Calculated properties

According to vdW-DF2, BaGa2InMg in F222 (remark: doubtful: it includes the strain energy of another functional's geometry) has a heat of formation of -0.35 eV per atom.
According to PET-OMat-S (machine-learned potential), Au3CoSn3 in R-3 has a heat of formation of 0.01 eV per atom.
At the r2SCAN level, Cu4AlInS6 in Cm (-1% uniaxial strain along [001]) shows a maximum first-shell Cu–neighbour separation r_max of 2.347 Å and a mean strain normal to the load axis of 0.343 %.
According to r2SCAN, Zr6GaN in R-3 has a density ρ of 6.604 g/cm3, an average nearest-neighbor distance of 2.349 Å, a lattice constant a of 8.487 Å, a c of 7.632 Å and an average first-shell bond length around the Zr site of 2.245 Å.
According to HSE06, Pt2In3 in P-3m1 (-1.5% uniaxial strain along [0001]) has a density of states within about 0.2 eV of the Fermi energy of 0.197 states/eV per atom.
At the PBEsol level, Mg3Se3TeZn in Pmm2 shows a heat of formation of -0.98 eV per atom.
According to r2SCAN, BaIn4IrRh2 in R-3m (under biaxial strain of +4.5% in the (11-20) plane) has a cell volume per atom of 24.0 Å³/atom.
According to MS1, C4V5Zr in P3m1 (constrained to the ZrTi5C4 lattice) (remark: doubtful: a control may not isolate what it is meant to, or may not be quite as described) has a density of states within about 0.2 eV of the Fermi energy of 0.644 states/eV per atom.
At the HSE06 level, MgS6SeZn6 in R3m (P = 1 GPa) shows a computed E_gap of 2.81 eV.
At the HSE06 level, CrO (chromium monoxide) in P42/mmc ((001) in-plane biaxial strain of -2.4%, no out-of-plane cell relaxation) shows a net magnetization of 0.00 μ_B/atom.
According to PBEsol, Al3AsN2 in I-4m2 (under biaxial strain of +1.5% in the (001) plane) has a density of states within about 0.2 eV of the Fermi energy of 0.064 states/eV per atom, an E_strained − E_unstrained of 1.024 meV/atom and an average in-plane stress (σxx + σyy)/2 (tensile > 0) of 1.082 GPa.
According to PBEsol, NTi2Zn MAX phase (shear strain of +1.12% between the [0001] and [11-20] directions) has a density of states within about 0.2 eV of the Fermi energy of 0.537 states/eV per atom, an E_strained − E_unstrained of 0.450 meV/atom and a shear stress τ of 0.994 GPa.
At the PBEsol level, Al2RuTi in F-43m (under biaxial strain of +1.5% in the (111) plane) shows a computed direct gap Eg,dir of 0.424 eV.
At the LDA+U level, C14H8Fe2N6O4S4 in P-1 (P = 8 GPa) shows a net magnetization of 0.05 μ_B/atom.
According to PBEsol, GaMnNiPt in F-43m has a net magnetization of 1.02 μ_B/atom.
According to r2SCAN, Ti5Pt in C2/m has a cell volume per atom of 16.4 Å³/atom.
According to PBEsol, Pt3Ru in P4/nmm has a cell volume per atom of 14.6 Å³/atom.
At the HSEsol level, Ag2Li7Mg5Ni4 in Cm shows a computed E_gap of 0.00 eV.
At the rev-vdW-DF2 level, Zr2IClBr4 in Cm (Cm order with 67% unlike pairs) (remark: doubtful: it relaxed to a cell whose proportions differ from the given one's by over 8%) shows a heat of formation of -1.64 eV per atom.
According to r²SCAN+SOC, Ag8HfZr in C2/m ([100] axis strained uniaxially by +3.6%) has a density of states within about 0.2 eV of the Fermi energy of 0.405 states/eV per atom.
At the HSE06+D3(BJ) level, Nb3S10V in Pm shows a computed E_gap of 0.88 eV.
According to r²SCAN+D3(BJ)-ATM, C2H6Cd in P21/c (at 2 GPa) has a hole conductivity effective mass (directional harmonic mean) of 1.755 mₑ.
According to PET-OMat-S (machine-learned potential), GeNiO2 in P1 has a bulk modulus B0 of 74 GPa.
According to PBEsol+DMFT, O8TaTi3 in R-3 has a maximum long-time d-shell magnetic moment in the paramagnetic phase of 0.266 μB, an instantaneous d-shell moment (maximum over sites) of 1.193 μB and a quasi-particle mass in units of the bare band mass of 1.366.
According to LAK, O8Pb5Sn in P-1 has a median optical transition energy E_med of 5.622 eV.
According to HSE06+D3, C6FI2N3O6 in C2 ([001] axis strained uniaxially by -2%) has a computed E_gap of 3.10 eV.
As measured, Ga2Zr3 (P4/mbm) has a volume of 19.94 Å³/atom (diffraction). At the HSE06 level, Ga2Zr3 in P4/mbm shows a cell volume per atom of 19.9 Å³/atom.
According to HSE06, Al7AsP2Sb4 in R3m has a computed E_gap of 1.01 eV.
According to MGGAC, Ag4CuCl5 in R3m has a hole conductivity effective mass (directional harmonic mean) of 2.075 mₑ.
According to r²SCAN+rVV10, CTaTe2V in P3m1 has a heat of formation of -0.50 eV per atom.
At the LDA level, BaHIS in P63mc shows a lowest zone-center optical phonon frequency (negative if imaginary) of 30.70 cm-1.
According to r²SCAN+D3(BJ), C8H10 in P21/c (P = 1 GPa) has an electron effective mass m* of 1.89 mₑ.